PdV2BaO8 (P-3, trigonal), +1% biaxial strain in the (11-20) plane
functional: DFT (PBEsol)
calculated direct gap Eg,dir: 1.887 eV

ordered In0.5Ga0.5N (R-3m, rhombohedral)
functional: hybrid DFT (HSE06)
calculated direct gap Eg,dir: 1.839 eV
expt.: In0.5Ga0.5N (alloy, wurtzite, P63mc): band gap 1.75 eV (film, 295 K, optical absorption)

ordered As2Se1.5Te1.5 (Cm, monoclinic), -3% biaxial strain in the (100) plane
functional: rVV10
calculated direct gap Eg,dir: 0.429 eV

Li6PO5I (F-43m)
functional: hybrid DFT (HSE06)
calculated direct gap Eg,dir: 6.951 eV

BTe (P-3m1, trigonal)
functional: mTASK
calculated direct gap Eg,dir: 3.347 eV

AuBa4LiC2O10 (I-42m, tetragonal)
functional: DFT (LDA)
calculated direct gap Eg,dir: 2.180 eV

AlNaAsH (P63mc, hexagonal), on the lattice of NaAlPH
functional: hybrid DFT (HSE06)
calculated direct gap Eg,dir: 3.768 eV

low-pressure Mg3BN3, -3% biaxial strain in the (0001) plane
functional: revM06
calculated direct gap Eg,dir: 4.712 eV

kesterite SnZnCu2Se4 (I-4, tetragonal)
functional: hybrid DFT (HSE06)
calculated direct gap Eg,dir: 0.780 eV
expt.: band gap 1.0 eV (direct)

CsSbTe2 (R3m, rhombohedral)
functional: HSE03
calculated direct gap Eg,dir: 1.521 eV

Ba4O3 (P-43m, cubic), +1.2% biaxial strain in the (111) plane
functional: DFT (PBEsol)
remark: doubtful: the gap is so narrow that the bands may be crossed or inverted
calculated direct gap Eg,dir: 0.342 eV

PtS-type PtO
functional: hybrid DFT (HSE06)
calculated direct gap Eg,dir: 0.967 eV

OsRuFe2P8 (C2/m), +2% uniaxial strain along [001]
functional: GLLB-SC
calculated direct gap Eg,dir: 0.795 eV

ZnMg2N2 (I4/mmm, tetragonal)
functional: r2SCAN0
calculated direct gap Eg,dir: 2.379 eV

ordered MgS0.5Te0.5 (I-42d, tetragonal), at 1 GPa
functional: GW (G0W0 from PBEsol)
calculated direct gap Eg,dir: 3.834 eV

TaKN2 (I-42d, tetragonal)
functional: PBE0-1/3
calculated direct gap Eg,dir: 4.965 eV
expt.: TaKN2 (Pbca): band gap 2.5 eV (powder, diffuse reflectance)

GaCaSr2N3 (P4/mmm, tetragonal)
functional: hybrid DFT (HSE06)
calculated direct gap Eg,dir: 0.363 eV

VRbBr6 (C2/m, monoclinic), on the lattice of RbVCl6
functional: hybrid DFT (HSE06)
remark: doubtful
calculated direct gap Eg,dir: 1.193 eV

AlBAs2 (R3m)
functional: PBEsol0
calculated direct gap Eg,dir: 1.925 eV

open-framework Si (Si24) (Cmcm, orthorhombic), +1% biaxial strain in the (010) plane
functional: SCAN+rVV10
calculated direct gap Eg,dir: 0.770 eV
expt.: unstrained Si (Cmcm): smallest direct gap 1.51 eV (single crystal, optical absorption)

ordered InSe0.25S0.75 (Cm, monoclinic), +1% biaxial strain in the (100) plane, other dimensions held
functional: vdW-DF3-opt2
calculated direct gap Eg,dir: 0.391 eV

AgLiO2 (C2/c, monoclinic)
functional: HSEsol+SOC
calculated direct gap Eg,dir: 2.969 eV
mh* (harmonic average over directions): 1.700 m0

HgNa2GeTeSSe2 (P1, triclinic)
functional: HISS
calculated direct gap Eg,dir: 1.841 eV
mh* (harmonic average over directions): 0.799 m0

AuK3C4N4 (R3c, rhombohedral)
functional: evGW@r2SCAN
calculated direct gap Eg,dir: 7.931 eV